According to AM05, MnPd2Sb (P4/mmm) (spins alternating (110) planes) has an average DOS within approximately ±0.4 eV of the Fermi level of 0.609 states/eV per atom and a maximum local spin moment of 3.826 μ_B. In experiments on MnPd2Sb (Fm-3m), the ordered moment is 4.4 μB (for Mn, magnetic and neutron diffraction study).
At the GGA-PBE level, NiPtCo (P3m1) (remark: not the ground state; doubtful) shows an average DOS within approximately ±0.4 eV of the Fermi level of 1.270 states/eV per atom and a maximum local spin moment of 1.829 μ_B.